PET-MAD-S 1.6 (machine-learned potential) run on cadmium gallate spinel, +2% uniaxial deformation along [110] finished: elastic strain energy = 2.031 meV/atom, longitudinal stress in uniaxial tension (+) or compression (−) = 2.895 GPa
DFT-PBE run on TiZnGa2 [P4/mmm], +0.5% uniaxial deformation along [001] finished: cell parameter a = 3.967 angstrom, c lattice constant = 3.906 angstrom, calculated density = 6.826 g cm⁻³, avg. NN distance r_NN = 2.784 angstrom, minimum first-shell coordination distance d_min of Ti = 2.784 angstrom, longest Ti bond length in the first coordination shell = 2.805 angstrom
GFN1-xTB (tight binding) run on NbWMoS6 [Cm], under biaxial strain of +1% in the (100) plane finished: volume = 16.8 Å3/atom
DFT-r2SCAN run on Ba2FeNbO6 [Amm2], +1.6% biaxial strain in the (001) plane finished: DOS near E_F (about ±0.2 eV) = 0.136 states/eV per atom, spin polarisation near the Fermi level = -66.39 %, highest spin moment of any atom = 3.982 Bohr magnetons
DFT-PBEsol run on magnesium tin nitride [P3m1] finished: lowest Γ-point phonon frequency excluding acoustic modes (imaginary reported as negative) = 125.2 cm^-1
DFT-PBEsol run on Sr2TiSnO6 [Fm-3m], +2% uniaxial deformation along [110] finished: harmonic average of the effective mass of holes over crystal directions = 1.101 m₀, elastic strain energy = 3.606 meV/atom, longitudinal stress in uniaxial tension (+) or compression (−) = 4.782 GPa
PET-OMAD-S (machine-learned potential) run on Al4N3P [P-43m] (remark: without LO-TO splitting) finished: top zone-centre optical mode = 568 cm^-1
DFT-PBEsol run on BaPb2Zr3O9 [Amm2] finished: calculated direct band gap = 3.359 eV
PBE+D3(BJ) run on AsSb3Se3Te3 [R3m] finished: calculated density = 6.399 g cm⁻³, avg. NN distance r_NN = 2.885 angstrom, cell parameter a = 4.088 angstrom, c lattice constant = 57.02 angstrom, mean bond length between the As site and its 6 nearest neighbours = 2.771 angstrom
DFT (LDA) run on ZrCo6Ge6 [P6/mmm] (remark: doubtful: it includes the strain energy of another functional's geometry) finished: E_f = -0.42 eV per atom
DFT-HSE06 run on GeSSe, freestanding sheet finished: calculated direct band gap = 1.487 eV
optB88-vdW run on HfSSe [P-6m2] finished: E_f = -1.44 eV per atom
rev-vdW-DF2 run on InB7N8 [Cmm2], pressurized to 2 GPa finished: longest B bond length in the first coordination shell = 1.539 angstrom, relative volume change = -4.746 %
GW (G0W0 from PBE) run on tantala [Cmmm] finished: calculated direct band gap = 4.042 eV [experiment: Ta2O5 (Amm2): band gap = 4.0 eV (powder, diffuse reflectance)]
TPSS run on lutetia [R-3c] (remark: doubtful: the result may have an error that comes from the set-up or the analysis) finished: harmonic average of the effective mass of holes over crystal directions = 1.309 m₀
HSE06@PBE run on ZrSn3S8 [R-3m], -3% uniaxial deformation along [0001] finished: calculated electronic band gap = 1.47 eV
PET-OMat-S (machine-learned potential) run on GaAl2N3 [P3m1], under biaxial strain of -1% in the (11-20) plane finished: volume = 10.8 Å3/atom
DFT-r2SCAN run on Pb4C3Ge [P-4m2] finished: calculated density = 8.918 g cm⁻³, avg. NN distance r_NN = 2.380 angstrom, cell parameter a = 3.879 angstrom, c lattice constant = 11.60 angstrom, average distance from the Pb site to the atoms in its nearest-neighbour shell = 2.337 angstrom
DFT (LDA) run on Cu2NI [I-4m2], pressurized to 6 GPa finished: volume = 17.7 Å3/atom
r2SCAN+rVV10 run on Y2ScGaN4 [R3m], on the lattice of Y2ScInN4 finished: CBM effective mass = 0.35 m₀
r2SCAN+D3(BJ) run on WMoS2Se2 [Pm], under biaxial strain of +1.5% in the (001) plane finished: calculated direct band gap = 1.551 eV [experiment: WMoS2Se2 (alloy, P63/mmc): optical gap = 1.74 eV (nanostructure, UV-Vis absorbance)]
PET-OMat-S (machine-learned potential) run on Sc4GeAlC2 [P-6m2], -1.5% uniaxial deformation along [0001] finished: volume = 17.2 Å3/atom
DFT-PBE run on Sn2Si6C7Ge [P3m1] finished: volume = 13.0 Å3/atom
EAM (force field) run on TiTa [Cmmm], +3% biaxial strain in the (001) plane finished: volume = 18.5 Å3/atom
mBJ run on LiVF3 [R-3], under biaxial strain of +1% in the (0001) plane finished: calculated direct band gap = 4.915 eV
vdW-DF run on PbAs2O6 [P-31m], keeping the HgAs2O6 lattice finished: bulk modulus B_0 = 142 GPa
DFT-PBEsol run on SiGe [Pmma], -1.6% uniaxial deformation along [001] finished: volume = 21.3 Å3/atom
DFT-PBEsol run on SnGe2Si3N8 [C2/m], +1.2% uniaxial deformation along [100] finished: cell parameter a = 10.07 angstrom, cell parameter along the b axis = 5.712 angstrom, c lattice constant = 5.785 angstrom, calculated density = 5.623 g cm⁻³, avg. NN distance r_NN = 1.861 angstrom, minimum first-shell coordination distance d_min of Si = 1.784 angstrom
WC run on diamond cubic silicon finished: calculated electronic band gap = 0.49 eV [experiment: band gap = 1.1 eV (diamond cubic)]
DFT-PBE run on YSc2In2N5 [Imm2], under biaxial strain of +1.6% in the (001) plane finished: elastic strain energy = 7.325 meV/atom, average in-plane normal stress (+ tensile, − compressive) = 5.562 GPa
PW91 run on chromium(III) chloride, freestanding sheet finished: total magnetic moment per atom = 0.75 μ_B/atom
PET-MAD-S 1.6 (machine-learned potential) run on IrAgCuIn [Pmmm], -1.5% biaxial strain in the (001) plane finished: volume = 15.4 Å3/atom